Calculated properties

At the hybrid DFT (HSE06) level, Ba3GeO [Imma] shows a formation energy of -1.38 eV/atom.

According to r²SCAN+rVV10, rhombohedral CaPbTi2O6 [R3] has a volume of 11.8 Å³/atom.

According to DFT (r2SCAN), ScRh4In3 [Im-3m] has a volume of 16.4 Å³/atom.

At the DFT (r2SCAN) level, Rb2Sn2O3 [R-3m] shows a volume of 23.3 Å³/atom. Experimentally, it has a volume of 23.07 Å³/atom (diffraction).